Compound; Symmetry; Case; Method; Remark; Result; experimental value
elpasolite Na2LiAlH6; -; +2% [110] uniaxial strain; DFT-PBEsol; doubtful; mean electron mass 0.53 electron masses; -
AgSrN; P4_2/mmc, No. 131; -; PET-MAD-S 1.6 (machine-learned potential); -; lowest optical phonon at the zone centre (negative if imaginary) 37.06 cm⁻¹; -
nickel; Fd-3m, No. 227; -; DFT-PBEsol; -; "density of states within about 0.2 eV of the Fermi level 1.990 states/eV per atom; spin polarisation near the Fermi level -60.70 %; largest spin moment on one atom 0.531 μB"; Ni (Fm-3m): ordered moment 0.62 μB (for Ni, neutron scattering)
LiCl; P63mc; -2.4% biaxial strain in the (0001) plane; MACE-MPA-0 (machine-learned potential); -; volume 21 Å³ per atom; unstrained LiCl (Fm-3m): volume 17.00 Å³/atom (diffraction)
TiWO5; Amm2, No. 38; -1.6% [010] uniaxial strain; MACE-MPA-0 (machine-learned potential); -; volume 13 Å³ per atom; -
TaNb2PO10; P4mm; on the lattice of TaNb2VO10; DFT-PBEsol; -; mean electron mass 0.39 electron masses; -
rubidium tetrachloroplatinate; P4/mmm, No. 123; -; PBE0@PBE; -; calculated band gap 4.3 eV; -
SnC; P63/mmc; -; DFT (LDA); -; calculated band gap 0.0 eV; -
ordered W0.5Mo0.5STe; P-6m2, No. 187; -0.8% isotropic strain within the (0001) plane; rVV10; -; volume 22 Å³ per atom; -
Y2Al5BN8; P3m1, No. 156; external pressure of 9 GPa; PET-OMat-S (machine-learned potential); -; volume 11 Å³ per atom; -
V2AlC MAX phase; P63/mmc; +1.2% uniaxial strain along [11-20]; LAK; -; density of states within about 0.2 eV of the Fermi level 0.533 states/eV per atom; -
ordered GeS1.5Se0.5; P3m1, No. 156; lattice fixed to that of Sn2S3Se; MACE-MPA-0+D3(BJ) (machine-learned potential); -; "shear modulus (Hill average) 6.28 GPa; Young's modulus (Hill average) 15.42 GPa; elastic constant C11 37.63 GPa; elastic constant C12 25.28 GPa; elastic constant C13 -2.28 GPa; elastic constant C33 7.24 GPa"; -
MoSeTe; P6_3mc, No. 186; -; HSE06@PBE; -; calculated band gap 1.1 eV; -
W2MoS3Se3; Cm, No. 8; +0.75% isotropic strain within the (001) plane; optB88-vdW; -; "energy relative to the unstrained cell 1.661 meV/atom; mean in-plane stress, positive in tension 1.756 GPa"; -
In2AlBi3; P3m1, No. 156; -; DFT-PBEsol; -; "density 6.811 g/cm³; mean distance to the nearest neighbour 2.827 Å; lattice constant a 4.666 Å; lattice constant c 11.43 Å; mean distance from the Bi site to its 4 nearest neighbours 2.858 Å"; -
Ge2Al2O5; P-3m1; -; DFT (LDA); -; energy of formation -2.0 eV per atom; -
InSbSeTe2; -; 2D sheet; vdW-DF-cx; -; calculated band gap 0.3 eV; -
lanarkite-type dilead molybdate; -; -2% [010] uniaxial strain; DFT-r2SCAN; -; "longest distance from O to its first shell of neighbours 2.309 Å; mean transverse strain 0.578 %"; -
Al2Se2Te; R3m, No. 160; -; LDA (VWN); -; density of states within about 0.2 eV of the Fermi level 0.212 states/eV per atom; -
B2PN; P-4m2, No. 115; -0.8% isotropic strain within the (001) plane; DFT-PBEsol; doubtful: the gap is so narrow that the bands may be inverted; hole mass (harmonic mean over directions) 0.233 m_e; -
PtZnAl4; I422, No. 97; +0.8% [001] uniaxial strain; PET-OMAD-S (machine-learned potential); -; "energy relative to the unstrained cell 0.426 meV/atom; uniaxial stress, positive in tension 1.008 GPa"; -
BaHfGe2Cl; Cc, No. 9; -2.4% [100] uniaxial strain; DFT-PBE; -; volume 27 Å³ per atom; -
BiScSTe2; R3m, No. 160; -; DFT (LDA); doubtful: it includes the strain energy of another functional's geometry; energy of formation -0.9 eV per atom; -
CdI2-type hafnium diselenide; -; [11-20]–[0001] shear strain: +2.4%; rev-vdW-DF2; without LO-TO splitting; top optical phonon 210 cm⁻¹; -
Ce3Ga; Pm-3m; at 0.5 GPa; DFT (LDA); -; volume 22 Å³ per atom; -
LiCaSb; P4/nmm, No. 129; -; PET-OMat-S+D3(BJ) (machine-learned potential); -; bulk modulus 41 GPa; -
ordered Ga0.5Al0.5As; P3m1, No. 156; -; r2SCAN+rVV10; -; calculated smallest direct gap 1.251 eV; -
GaAuS3; C2/c, No. 15; -; PET-MAD-S 1.6+D3(BJ) (machine-learned potential); -; lowest optical phonon at the zone centre (negative if imaginary) -72.31 cm⁻¹; -
Ta3NbWMo3; Cmm2; -0.5% biaxial strain in the (001) plane; DFT-PBE; -; "longest distance from Nb to its first shell of neighbours 2.811 Å; strain normal to the (001) plane 0.518 %"; -
ordered Sn0.2Si0.8; R3m, No. 160; +1.5% biaxial strain in (0001), no Poisson relaxation; DFT-PBEsol; -; "mean distance to the nearest neighbour 2.410 Å; shortest distance from Sn to its first shell of neighbours 2.535 Å; longest distance from Sn to its first shell of neighbours 2.607 Å"; -
LiPdSi2; Cmcm, No. 63; -; PET-OMat-S (machine-learned potential); -; volume 16 Å³ per atom; -
AuPb4; Ccce; on the lattice of AuSn4; TPSS; -; calculated band gap 0.0 eV; -